Computed values

| crystal | space group | system | experimental value | theory | atomic volume [Å^3/atom] |
|---|---|---|---|---|---|
| alpha-SnO | - | - | volume 17.46 Å³/atom (diffraction) | rVV10 | 18.7 |
| CuAu-ordered Al0.5Ga0.5As | P-4m2 | +1% uniaxial strain along [100] | - | DFT-r2SCAN | 22.9 |
| ordered CuIn0.5Ga0.5O2 | P-3m1 | -1.2% biaxial strain in the (0001) plane | - | DFT-PBEsol | 12.1 |
| ordered Hf0.5Zr1.5MoN3 | P-3m1 | - | - | MACE-MPA-0 (machine-learned potential) | 11.7 |
| TiTa2N3 | P-6 | - | - | revPBE | 11.4 |
| LiBSe2 | Cm | at 5 GPa | - | PET-OMat-S (machine-learned potential) | 17.3 |
| Ni6PtCoSi4 | Pm | -0.8% uniaxial strain along [010] | - | DFT-PBE | 11.5 |
| Al5Ag2Ni | Pmm2 | - | - | MACE-MPA-0 (machine-learned potential) | 15.6 |
| Zr3PbO4F6 | Fm-3m | at 4 GPa | - | PET-OMAD-S (machine-learned potential) | 11.3 |
| CuPt-type In0.5Ga0.5P | - | - | - | RPBE | 24.4 |
| ZrHfSiO6 | P2 | - | - | DFT-PBEsol | 20.7 |
| Nb2SnSrO6 | P4/mmm | - | - | MACE-MPA-0 (machine-learned potential) | 13.7 |
| VTaSe5 | Cmmm | - | - | PET-MAD-S 1.6 (machine-learned potential) | 37.0 |
| rock-salt SnS | - | - | volume 24.39 Å³/atom (diffraction) | RPBE | 26.0 |
| Co7Si4 | P-6m2 | - | - | WC | 11.1 |
| cubic spinel Mn3O4 | Fd-3m | - | Mn3O4 (I41/amd): volume 11.25 Å³/atom (295 K, diffraction) | DFT-PBEsol | 10.5 |
| Ba2CaOsO6 | Fm-3m | - | volume 14.60 Å³/atom (diffraction) | PET-OMat-S (machine-learned potential) | 15.1 |
| ordered Ga0.5Al0.5As0.5Sb0.5 | P3m1 | - | - | DFT-PBE | 26.9 |
| Sn2GeTe3 | P-3m1 | +1.6% biaxial strain in the (10-10) plane | - | PET-OMat-S (machine-learned potential) | 31.3 |
| ordered Ge0.25Si0.75 | P-6m2 | - | - | Tersoff (force field) | 20.6 |
| CdLi3 | Fm-3m | - | - | MACE-MPA-0 (machine-learned potential) | 18.7 |
| LiNbO3 | Cmcm | - | LiNbO3 (R3c): volume 10.62 Å³/atom (diffraction) | SevenNet-l3i5 (machine-learned potential) | 14.8 |
| Al2Au2Th | P4/nmm | -0.75% biaxial strain in the (110) plane | - | DFT-r2SCAN | 20.0 |
| orthorhombic PtSi | Pnma | +1% uniaxial strain along [001] | unstrained PtSi (Pnma): volume 14.95 Å³/atom (diffraction) | PET-OMat-S (machine-learned potential) | 15.4 |
| BaPbTi2O6 | P4/mmm | at 10 GPa | - | DFT-PBEsol | 11.7 |
| ordered In0.6Ga0.4N | Cm | - | - | GFN1-xTB (tight binding) | 15.3 |
| CrLiCs3O4 | C2/c | - | - | PBE+U | 20.7 |
| AuSb2 | Fm-3m | - | volume 24.57 Å³/atom (diffraction) | revPBE+D3(BJ) | 25.5 |
| GeBiSbS4 | I-4m2 | - | - | PET-OMat-S (machine-learned potential) | 24.2 |
| SnP3 | R-3m | +1.5% uniaxial strain along [0001] | unstrained SnP3 (R-3m): volume 20.65 Å³/atom (diffraction) | PET-OMat-S (machine-learned potential) | 21.6 |
| NbHfC2 | P4/mmm | - | - | DFT-PBE | 11.9 |
| Ge3C | P63mc | +2.25% biaxial strain in the (0001) plane | - | GFN1-xTB (tight binding) | 19.2 |